{"formula": "Mg4GeSnO8", "sg": "No. 156", "xc": "DFT-PBEsol", "computed direct gap Eg,dir [eV]": 2.633}
{"formula": "Cd2B2O5", "sg": "P-1", "case": "+1% biaxial strain in the (010) plane", "xc": "DFT-PBE", "atomic volume [Å3/atom]": 12.4, "observed": "unstrained Cd2B2O5 (P-1): volume 11.68 Å³/atom (293 K, diffraction)"}
{"formula": "InTaSe4", "sg": "No. 187", "case": "2 GPa", "xc": "DFT (r2SCAN)", "density of states within about 0.2 eV of the Fermi energy [states/eV per atom]": 0.761}
{"formula": "BaSrCr2O6", "sg": "No. 225", "xc": "DFT-PBEsol", "remark": "not the ground state", "atomic volume [Å3/atom]": 11.4}
{"formula": "Pd", "sg": "Fm-3m", "xc": "DFT-PBEsol", "atomic volume [Å3/atom]": 14.5, "observed": "volume 14.71 Å³/atom (diffraction)"}
{"formula": "InSc2AlO6", "sg": "No. 146", "case": "(0001)-plane biaxial strain: +1.5%", "xc": "DFT-PBE", "hole effective mass mh* harmonically averaged over directions [m₀]": 1.281}
{"formula": "CdIn2SnO6", "sg": "No. 187", "xc": "SevenNet-l3i5 (machine-learned potential)", "atomic volume [Å3/atom]": 14.3}
{"formula": "Ga4Al4NP7", "sg": "No. 8", "case": "[001]–[010] shear strain: +3.6%", "xc": "DFT (LDA)", "strain energy per atom [meV per atom]": 4.258, "τ [GPa]": 2.038}
{"formula": "Pd2SeTe", "case": "nanosheet, using the Ni2SeTe cell parameters", "xc": "DFT-PBEsol", "remark": "doubtful", "electron work function [eV]": 5.04}
{"formula": "MgSc2S4 thiospinel", "case": "starting from the I41/amd structure", "xc": "DFT (r2SCAN)", "formation energy per atom [eV per atom]": -2.07}
{"formula": "Ba2AlTaO6", "sg": "No. 123", "case": "(100)-plane biaxial strain: +2%", "xc": "DFT-PBEsol", "remark": "doubtful", "hole effective mass mh* harmonically averaged over directions [m₀]": 1.384}
{"formula": "CaPb3S2Se2", "sg": "R-3m", "xc": "PET-OMAD-S (machine-learned potential)", "formation energy per atom [eV per atom]": -0.91}
{"formula": "MoS2", "case": "nanosheet", "xc": "DFT (r2SCAN)", "hole effective mass mh* harmonically averaged over directions [m₀]": 2.622}
{"formula": "MgZnTe2", "sg": "No. 156", "case": "(0001)-plane biaxial strain: -1%", "xc": "DFT-PBE", "strain along the (0001) plane normal [%]": 0.641}
{"formula": "Nb3Se4S2", "case": "nanosheet", "xc": "DFT-PBEsol", "average nearest-neighbor distance [Å]": 2.511, "distance between the outermost atomic planes [Å]": 3.378, "length of lattice vector a [Å]": 5.860, "lattice constant b [Å]": 10.15, "⟨dNN⟩ (Nb site, 6-fold coordination) [Å]": 2.544}
{"formula": "In3Ag5O4", "sg": "No. 12", "xc": "DFT-PBE", "atomic volume [Å3/atom]": 20.4}
{"formula": "Al2Zr2O7", "sg": "No. 12", "case": "12 GPa", "xc": "rigid-ion Morse (force field)", "atomic volume [Å3/atom]": 11.2}
{"formula": "Ag6SnSb", "sg": "No. 25", "case": "(001)-plane biaxial strain: +3%", "xc": "SevenNet-l3i5 (machine-learned potential)", "strain energy per atom [meV per atom]": 4.677, "average in-plane normal stress (+ tensile, − compressive) [GPa]": 1.263}
{"formula": "Al2Ga6Te3Se3S2", "sg": "No. 6", "case": "3 GPa", "xc": "PBE+D3(BJ)", "atomic volume [Å3/atom]": 23.9}
{"formula": "Hg2STe", "sg": "No. 156", "xc": "DFT-PBEsol", "atomic volume [Å3/atom]": 30.0}
{"formula": "WSe2", "case": "sheet, on the lattice of WS2", "xc": "DFT-PBEsol", "IP [eV]": 5.01}
{"formula": "MgVAsO6", "sg": "No. 8", "xc": "GLLB-SC", "remark": "doubtful", "conduction-band effective mass [m₀]": 3.45}
{"formula": "Ti2AlC MAX phase", "sg": "No. 194", "case": "3 GPa", "xc": "DFT (r2SCAN)", "atomic volume [Å3/atom]": 13.6}
{"formula": "CaHfTa2O8", "sg": "P2", "case": "-1.6% uniaxial strain along [001]", "xc": "PET-OMAD-S (machine-learned potential)", "strain energy per atom [meV per atom]": 1.864, "uniaxial stress (tension positive) [GPa]": -3.031}
{"formula": "MnGe", "sg": "No. 198", "case": "(001)-plane biaxial strain: +1.5%, cell clamped out of plane", "xc": "DFT-PBE", "density of states within about 0.2 eV of the Fermi energy [states/eV per atom]": 0.387, "spin polarization P close to the Fermi level [%]": -41.22, "maximum spin magnetic moment on a single atom [Bohr magnetons]": 2.372, "observed": "MnGe (P213): ordered moment 1.81 μB (for Mn, in a model of a helix of constant moment, at 1.8 K, by neutron diffraction, on a powder)"}
{"formula": "thortveitite-type In2Ge2O7", "case": "10 GPa", "xc": "DFT-PBEsol", "atomic volume [Å3/atom]": 12.1, "observed": "In2Ge2O7 (C2/m) at ambient pressure: volume 12.54 Å³/atom (diffraction)"}
{"formula": "BiP3Se2Te4", "sg": "No. 44", "case": "4 GPa", "xc": "DFT (r2SCAN)", "length of lattice vector a [Å]": 3.954, "lattice constant b [Å]": 5.779, "c lattice constant [Å]": 20.94, "mass per unit volume [g cm⁻³]": 6.734, "average nearest-neighbor distance [Å]": 2.768, "shortest Se–X distance (X in the first shell) [Å]": 2.761}
{"formula": "β-quartz SiO2", "xc": "DFT-PBEsol", "atomic volume [Å3/atom]": 13.8, "observed": "volume 13.23 Å³/atom (diffraction)"}
{"formula": "Mg2LiGe", "sg": "No. 216", "xc": "PBE+D3", "remark": "doubtful: it includes the strain energy of another functional's geometry", "formation energy per atom [eV per atom]": -0.22}
{"formula": "Ga3AlN4", "sg": "No. 156", "xc": "PET-OMAD-S (machine-learned potential)", "Hill shear modulus [GPa]": 104.3, "aggregate Young's modulus Y (VRH) [GPa]": 263.9, "elastic modulus C11 [GPa]": 342.3, "elastic modulus C12 [GPa]": 132.1, "elastic modulus C13 [GPa]": 92.24, "elastic modulus C33 [GPa]": 365.9}
{"formula": "Ta2NbMoP4", "sg": "No. 156", "case": "(0001)-plane biaxial strain: +1.5%", "xc": "WC", "density of states within about 0.2 eV of the Fermi energy [states/eV per atom]": 0.300, "strain energy per atom [meV per atom]": 6.105, "average in-plane normal stress (+ tensile, − compressive) [GPa]": 4.282}
{"formula": "PtSeTe", "sg": "P3m1", "case": "+2.4% uniaxial strain along [11-20]", "xc": "DFT-PBEsol", "length of lattice vector a [Å]": 3.918, "c lattice constant [Å]": 4.881, "mass per unit volume [g cm⁻³]": 10.13, "average nearest-neighbor distance [Å]": 2.592, "shortest Te–X distance (X in the first shell) [Å]": 2.641, "distance from tellurium to the furthest atom in its first coordination sphere [Å]": 2.659}